Calculated properties

Q: What does r2SCAN give for hexagonal Y$_{3}$NiZn$_{3}$Ge$_{2}$ (space group P$\bar{6}$2m, #189)?
A: The E$_{f}$ is -0.71 eV atom⁻¹.

Task: estimate the r²SCAN+U result for orthorhombic SrV$_{2}$O$_{5}$ (space group Pmmn, #59).
Answer: E$_{f}$ -2.81 eV atom⁻¹

Task: estimate the r2SCAN result for orthorhombic Sr$_{3}$Ag$_{3}$Cd$_{2}$ (space group Cmcm, #63).
Answer: E$_{f}$ -0.31 eV atom⁻¹

Q: What does r2SCAN give for cubic TmCuAgIn (space group F$\bar{4}$3m, #216)?
A: The E$_{f}$ is -0.37 eV atom⁻¹.

Task: estimate the r2SCAN result for tetragonal CaRu$_{2}$B$_{2}$O (space group I4/mmm, #139).
Answer: E$_{f}$ -0.95 eV atom⁻¹

Q: What does r2SCAN give for AgInTe2 (space group I-42d)?
A: The E$_{f}$ is -0.38 eV atom⁻¹.
As measured, it has a formation enthalpy of -115.1 kJ/mol (powder, 298 K, solid-state EMF at 420-489 K).

Task: estimate the r²SCAN+rVV10 result for monoclinic NaZnPO$_{4}$ (sodium zinc phosphate) (space group P2$_{1}$/c, #14).
Answer: E$_{f}$ -2.30 eV atom⁻¹

Q: What does r2SCAN give for hexagonal MnFeGa (space group P6$_{3}$/mmc, #194)?
A: The E$_{f}$ is -0.10 eV atom⁻¹.

Q: What does r2SCAN give for rhombohedral ZnTiF$_{6}$ (zinc hexafluorotitanate) (space group R$\bar{3}$, #148)?
A: The E$_{f}$ is -3.29 eV atom⁻¹.

Q: What does BEEF-vdW give for Cu3Sn (space group Pmmn)?
A: The E$_{f}$ is 0.01 eV atom⁻¹.
Experiment gives it a formation enthalpy of -32.8 kJ/mol, or -0.085 eV/atom (orthorhombic Cu3Ti type).

Q: What does r²SCAN+rVV10 give for rock-salt SnTe (space group Fm-3m)?
A: The E$_{f}$ is -0.29 eV atom⁻¹.
Experimentally, SnTe (Fm-3m) has a formation enthalpy of -61.2 kJ/mol (NaCl structure (B1), 298 K).

Task: estimate the HSE06 result for orthorhombic NaLaTi$_{2}$O$_{6}$ (sodium lanthanum titanate) (space group Pmn2$_{1}$, #31).
Answer: E$_{f}$ -3.16 eV atom⁻¹